With DFT (LDA), we obtain for Pt2SSe3 (Cm) (at 4 GPa) a calculated bandgap of 0.0 eV.
Calculations on half-Heusler VNiSb (at 2.5 GPa) with DFT-HSE06 yield a calculated bandgap of 0.0 eV.
With DFT-HSE06, we obtain for PtPd2Si2 (P4/mbm) a calculated bandgap of 0.0 eV.
Calculations on As4Se3 (R-3m) (at 3 GPa) with HSE06+D3(BJ) yield a calculated bandgap of 0.0 eV.
Calculations on TaNbNi (P4/nmm) with optPBE-vdW yield a calculated bandgap of 0.0 eV.
With DFT-PBEsol, we obtain for TaAu5 (C2/m) (+1.5% biaxial strain in the (001) plane) a calculated bandgap of 0.0 eV.
With DFT-PBEsol, we obtain for FeIr3 (P4/mmm) (+2.25% biaxial strain in the (001) plane) a calculated bandgap of 0.0 eV.
Calculations on GaSc3N4 (R-3m) with DFT (LDA) yield a calculated bandgap of 0.4 eV.
With DFT-PBEsol, we obtain for In3AlSb3As (Pmm2) a calculated bandgap of 0.0 eV.
With GW (G0W0 from HSE06), we obtain for bismuth tungstate (Aea2) a calculated bandgap of 3.7 eV.
With SCAN0, we obtain for lithium cesium sulfate (F-43m) a calculated bandgap of 8.1 eV.
When Ba2In2O5 (Ima2) is measured, the optical gap is 2.94 eV (at an unstated temperature, by diffuse reflectance spectroscopy, on a polycrystal). With DFT-HSE06, we obtain for orthorhombic barium indate (-1% biaxial strain in the (001) plane) a calculated bandgap of 2.3 eV.